DFT results

According to DFT (r2SCAN), YTiNb2Ge2 [#99] has a ρλ product along [001] of 20.19 10⁻¹⁶ Ω m².

According to DFT (r2SCAN), Ti2Ge3C5 [#160] has a mass per unit volume of 5.003 g cm⁻³, a mean distance to the closest neighbouring atom of 1.994 Å, a cell length a of 3.270 Å, a c lattice constant of 40.18 Å and an average distance from the Ge site to its 4 nearest neighbors of 1.994 Å.

At the DFT (LDA) level, TiFeCoIn [#216] shows a C44 of 104.8 GPa, an isotropic Poisson ratio (VRH) of 0.298, a longitudinal sound velocity vl (polycrystalline) of 6.129 km s⁻¹, a vt (polycrystal) of 3.289 km s⁻¹ and a Debye temperature from elastic constants of 466.7 K.

At the r2SCAN+D4 level, LaBiAl2O6 [R3] shows a lowest zone-center optical phonon frequency (negative if imaginary) of 82.19 1/cm, a mean high-frequency relative permittivity of 5.067, a polarization-averaged long-wavelength refractive index of 2.251 and an extraordinary minus ordinary refractive index of -0.044.

At the r2SCAN+SOC level, Ca2Cu2AsSb [#38] shows a volume of 21.6 Å³ per atom.

According to DFT (PBEsol), ZnSc2HfO6 [#148] has a C13 of 56.65 GPa, a C33 of 153.2 GPa, a C44 of 24.41 GPa, an isotropic Poisson ratio (VRH) of 0.312, a longitudinal sound velocity vl (polycrystalline) of 5.914 km s⁻¹ and a vt (polycrystal) of 3.089 km s⁻¹.

According to DFT (r2SCAN), ScHfNi [P4/nmm] has a volume of 19.6 Å³ per atom.

According to BLYP, BiAlO2S [#99] has a volume of 16.3 Å³ per atom.

According to r2SCAN+D3(BJ)-ATM, CaInO6I [#149] has a volume of 13.5 Å³ per atom.

At the SevenNet-l3i5 (machine-learned potential) level, BaLaNi2Bi2 [#164] shows a bulk modulus K of 54 GPa.

At the DFT (PBEsol) level, SbBN2 [#115] shows a mass per unit volume of 6.444 g cm⁻³, a mean distance to the closest neighbouring atom of 1.785 Å, a cell length a of 2.822 Å, a c lattice constant of 5.195 Å and an average distance from the Sb site to its 4 nearest neighbors of 2.300 Å.

According to DFT (PBEsol), ScBi2InO6 [#146] has a calculated bandgap energy of 2.90 eV.

At the mBEEF level, W2Al [#140] shows an electronic density of states near the Fermi level (within about 0.2 eV) of 0.605 states/eV per atom.

According to r2SCAN+D4, BeZn4Te5 [I-4m2] (remark: doubtful: it includes the strain energy of another functional's geometry) has a formation enthalpy of -0.52 eV per atom.

At the AM05 level, Ge13C [I-4m2] (+1% biaxial strain in the (001) plane) shows an electronic density of states near the Fermi level (within about 0.4 eV) of 0.090 states/eV per atom.

At the PET-OMat-S (machine-learned potential) level, AlScGa [#194] shows a formation enthalpy of -0.37 eV per atom.

At the DFT (LDA) level, Cd2SnO4 [#12] shows a volume of 13.0 Å³ per atom. In the lab, Cd2SnO4 (Pbam) shows a volume of 12.51 Å³/atom (diffraction).

According to hybrid DFT (HSE06), W3MoSe4Te4 [Pmm2] (remark: doubtful) has a hole effective mass (harmonic mean over directions) of 1.086 m_e.

At the DFT (r2SCAN) level, Cs5AgCl4 [I4/mmm] (+1.6% uniaxial strain along [001], other dimensions held) shows a lowest zone-center optical phonon frequency (negative if imaginary) of 15.75 1/cm.

According to DFT (r2SCAN), KGeP [#156] (remark: without LO-TO splitting) has an ω_max(Γ) of 356 1/cm.

According to PET-MAD-S 1.6 (machine-learned potential), LaCdSi2 [#164] (remark: without LO-TO splitting) has an ω_max(Γ) of 278 1/cm.

According to DFT (LDA), Cd2SnGeN4 [I-4] (on the lattice of Zn2SnGeN4) has a calculated direct gap Eg,dir of 1.266 eV.

According to DFT (PBEsol), LiLuS2 [I41/amd] has a bulk modulus K of 63 GPa.

At the rVV10 level, ZnWSe4 [#15] shows a min. Se–1NN distance of 2.388 Å and a d_max from Se to its first coordination shell of 2.775 Å.